Ca4SmO(BO3)3 (Cm): calculated and measured properties

Volume. Calculations give 12.59 Å³/atom with r2SCAN, 12.46 Å³/atom with r2SCAN+rVV10 and 12.92 Å³/atom with PBE. In the lab it is 12.70 Å³/atom (diffraction) and 12.76 Å³/atom (diffraction).